Simulation summary

## ordered Sn0.5Ge0.5Se (P2_13)
r²SCANh results
mean atomic volume: 26.9 Å³/atom

## K6Mg3As4S12 (I-43d)
HSE06 results
mean atomic volume: 29.0 Å³/atom

## CsK2Fe8Te8 (Cm)
r2SCAN results
mean atomic volume: 28.4 Å³/atom

## AuIn2 (R-3m)
r2SCAN results
mean atomic volume: 24.5 Å³/atom
experiment: AuIn2 (Fm-3m): volume 22.91 Å³/atom (diffraction)

## K2GeSb2 (Ibam)
r²SCAN+rVV10 results
mean atomic volume: 36.4 Å³/atom

## NaYAg3Sc3Se8 (R-3m)
r2SCAN results
mean atomic volume: 22.7 Å³/atom

## TlSr2LaHf2Zr2O12 (P1)
r2SCAN results
mean atomic volume: 13.9 Å³/atom

## MgHf5N6 (C2/m)
r2SCAN results
mean atomic volume: 11.4 Å³/atom

## TaNbWMo (F-43m)
r2SCAN results
mean atomic volume: 16.7 Å³/atom

## Gd7Mo7O30 (R-3)
r²SCAN+U results
mean atomic volume: 12.3 Å³/atom

## BaWSiN4 (P6_3)
r2SCAN results
mean atomic volume: 16.4 Å³/atom

## CdAlAsSe (R3m)
HSE06 results
mean atomic volume: 25.5 Å³/atom